## AlWF6 (space group P-1, No. 2)
r2SCAN+U results
volume: 12.4 Å³ per atom

## Y2FeAlO6 (space group P21/c)
r2SCAN+U results
volume: 10.8 Å³ per atom

## KAu4Ga (space group Cmcm, No. 63)
r2SCAN results
volume: 22.5 Å³ per atom

## tetragonal BiOI
HSE06+D3 results
volume: 23.2 Å³ per atom
experimental value: volume 24.34 Å³/atom (295 K, diffraction)